According to SevenNet-l3i5+D3(BJ) (machine-learned potential), Ba2YO3F [P4/nmm] has an arithmetic mean of the Voigt and Reuss shear moduli of 33.41 GPa, a modulus of elasticity (Hill average) of 87.43 GPa, an elastic modulus C11 of 125.4 GPa, an elastic modulus C12 of 53.54 GPa, an elastic modulus C13 of 50.47 GPa and an elastic modulus C33 of 125.4 GPa.
According to PBEsol, cubic MgHf2In [Fm-3m] has a heat of formation of 0.04 eV/atom.
According to rMGGAC, trigonal SrFeOsO6 [P312] (remark: doubtful) has a largest atomic spin magnetic moment of 1.836 μ_B.
At the r²SCAN level, tetragonal BeAl2Se4 [I-4] shows a conduction-band effective mass of 0.38 m₀.
At the HSE06 level, Cd2HgZnSe3S [Pmm2] (remark: without LO-TO splitting) shows a highest phonon wavenumber at q = 0 (without LO–TO splitting) of 264 cm⁻¹.
At the PBEsol level, monoclinic Ba2Ag3In [Cm] shows a longitudinal wave velocity of the polycrystalline aggregate of 2.878 km/s, a S-wave velocity of the polycrystalline material of 1.419 km/s and a ΘD (elastic) of 157.0 K.
At the SevenNet-l3i5 (machine-learned potential) level, tetrataenite (NiFe) (+1% isotropic strain within the (110) plane) shows a lowest q = 0 optical phonon frequency ν_opt (minus sign if imaginary) of 172.0 cm⁻¹.
At the r²SCAN level, orthorhombic ordered MgS0.2Se0.8 [Immm] (+3.6% [010] uniaxial strain, lateral dimensions fixed) shows an avg. NN distance rNN of 2.683 Å, a shortest center-to-vertex distance in the Se coordination polyhedron of 2.693 Å and a distance from selenium to the furthest atom in its first coordination sphere of 2.806 Å.
According to MACE-MPA-0 (machine-learned potential), ScPtPdIn [F-43m] (-2.4% biaxial strain in the (111) plane) has a volume of 17.4 Å³/atom.
At the PET-OMat-S (machine-learned potential) level, TaAlCu4 [F-43m] shows a bulk modulus K of 158 GPa.
At the WC level, orthorhombic BaS2 [Immm] (+3.6% isotropic strain within the (010) plane) shows a ΔE vs. the undeformed cell of 17.54 meV per atom and an average in-plane stress (σxx + σyy)/2 (tensile > 0) of 2.463 GPa.
At the r²SCAN level, hexagonal ScInS2 [P6_3/mmc] (-3% isotropic strain within the (0001) plane) (remark: without LO-TO splitting) shows a highest phonon wavenumber at q = 0 (without LO–TO splitting) of 392 cm⁻¹.
At the PBEsol+DMFT level, hexagonal Zr3Ag2PdAl3 [P-62m] (using the Zr3Rh2PdAl3 cell parameters) shows a maximum dynamically screened moment of a d shell in the paramagnetic state of 0.014 μ_B, a max. instantaneous d moment of 0.754 μ_B and a QP mass enhancement of 1.001.
At the r²SCAN level, Ag5InSb [P4/mmm] shows a volume of 20.4 Å³/atom.
At the PBEsol level, rhombohedral SrAu2Sn [R-3m] shows an elastic modulus C13 of 38.50 GPa, an elastic modulus C33 of 48.27 GPa, an elastic modulus C44 of 21.20 GPa, a Drude plasma energy ħω_p averaged over directions of 5.480 eV, an ωp (basal plane) of 6.415 eV and a (ρλ)_avg over directions of 14.36 10⁻¹⁶ Ω m².
At the PBEsol level, hexagonal Nb4AuC2S [P-6m2] shows a volume of 14.0 Å³/atom.
According to rev-vdW-DF2, trigonal Hf2TiSe3Te3 [P3m1] has an average DOS within approximately ±0.2 eV of the Fermi level of 0.279 states/eV per atom.
According to HISS, FeSi-type RuSi (-3% [001] uniaxial strain) has a theoretical band gap of 0.81 eV. Experiment gives unstrained RuSi (P213) a band gap of 0.31 eV (activated resistivity).
According to r²SCAN, orthorhombic Lu2MnCo2 [Immm] (using the Y2MnCo2 cell parameters) has an average DOS within approximately ±0.2 eV of the Fermi level of 0.806 states/eV per atom, a spin polarisation near the Fermi level of -33.69 % and a largest atomic spin magnetic moment of 3.733 μ_B.
At the PBEsol+D3(BJ) level, rhombohedral CsLi2As [R-3m] shows a heat of formation of -0.69 eV/atom.
At the r²SCAN level, tetragonal Be2SnSiAs4 [I-4] shows a directional harmonic mean hole mass ⟨1/mh*⟩⁻¹ of 0.204 m₀.
At the PBEsol level, tetragonal Ti4Ru [I4/m] shows a lowest q = 0 optical phonon frequency ν_opt (minus sign if imaginary) of 127.5 cm⁻¹.
According to r²SCAN, Na [Im-3m] (-2.25% biaxial strain in the (111) plane) has a basal-plane ρe-ph at 300 K of 2.816 uOhm cm, a ρc (phonon-limited, 300 K) of 3.045 uOhm cm, an electron-phonon coupling constant λ of 0.167 and a 300 K electron mean free path of 48.66 nm. In the lab, unstrained Na (Im-3m) shows a resistivity of 4.29 μΩ cm and an electron–phonon coupling constant of 0.16 (recommended thermodynamic lambda). In the lab, unstrained Na (bcc, Im-3m) shows a resistivity of 4.2 μΩ cm (273 K).
At the SG4 level, cubic Au7Cu [Fm-3m] shows a heat of formation of 0.00 eV/atom.